First-principles data

compound, symmetry, case, lab value, functional, result
Pb4S3Te, C2/m, under uniaxial strain of -0.75% in the [100] direction, -, CHGNet 0.3.0 (machine-learned potential), volume 29.2 Å³/atom
ZrTiPd2Si2, R3m, -, -, LAK, calculated band gap 0.91 eV
Mg2Hg2S3Se, Cmm2, -, -, B1WC, volume 24.5 Å³/atom
LuCuSSe, C2/m, -, -, GGA-PBEsol, formation energy -1.28 eV/atom
Ta3NbO10, P1, under uniaxial strain of -3% in the [100] direction, -, r²SCAN, calculated band gap 3.30 eV
SrYF5, P4/mmm, in the SrLaF5 lattice, -, G0W0+BSE, binding energy of the lowest direct exciton 1.475 eV; energy of the lowest bright exciton 7.598 eV; refractive index at 589 nm with excitons 1.613
CmPd3, Pm-3m, under uniaxial strain of +1.5% in the [110] direction, -, GGA-PBEsol, volume 17.2 Å³/atom
GaAl3P2As2, Amm2, -2.4% (010) biaxial strain, -, PET-OMat-S (machine-learned potential), "energy relative to the unstrained cell 12.24 meV/atom; mean in-plane stress, positive in tension -3.766 GPa"
hexagonal Pt2Si, -, -, Pt2Si (I4/mmm): volume = 15.49 Å³/atom (diffraction), MACE-MPA-0 (machine-learned potential), volume 14.8 Å³/atom
CoNiAlSi2, P2/c, -, -, DFT-LDA, density of states within about 0.4 eV of the Fermi level 0.229 states/eV per atom
KPbBr3, R-3c, -, -, GW (G0W0 from PBE), calculated smallest direct gap 3.590 eV
LiYI4, P2/m, -, -, HSE06+D3, volume 38.3 Å³/atom